When Pb2YAgTe4 in Cmmm is calculated with r2SCAN+rVV10, the bulk modulus is 47 GPa. When ScNb5Sn2 in P-4m2 is calculated with GGA-PBEsol, the bulk modulus is 146 GPa. When Ti2V3O10 in Pmn21 is calculated with r2SCAN+U, the bulk modulus is 211 GPa. We ran r2SCAN+U on Bi2MnTiO6 in P21 and found that its bulk modulus is 65 GPa. We ran r²SCAN on double perovskite Ba2ScNbO6 and found that its bulk modulus is 160 GPa. When RhIrP in F-43m is calculated with r²SCAN, the bulk modulus is 275 GPa. We ran r²SCAN on NbW3 in Immm and found that its bulk modulus is 281 GPa. When LaScGaN3 in Cc is calculated with r²SCAN, the bulk modulus is 137 GPa. When V2Os7C in P63/mmc is calculated with r²SCAN, the bulk modulus is 380 GPa. When MgScZr2N4 in I-4m2 is calculated with r²SCAN, the bulk modulus is 224 GPa. We ran r2SCAN+rVV10 on HgTe4 in P3121 and found that its bulk modulus is 24 GPa. We ran r2SCAN+U on CaV2O6 in Pbcn and found that its bulk modulus is 111 GPa. When CaV2O6 (C2/m) is measured, the bulk modulus is 49.1 GPa (powder, high-pressure synchrotron X-ray diffraction). We ran r2SCAN+rVV10 on Pb3BiTe2 in I4/mmm and found that its bulk modulus is 45 GPa. When MgZn4S5 in Cmc21 is calculated with r2SCAN+rVV10, the bulk modulus is 76 GPa. When HfTaCN in P4/mmm is calculated with r²SCAN, the bulk modulus is 307 GPa. We ran GGA-PBEsol on V6GaSi in Pm-3 and found that its bulk modulus is 196 GPa.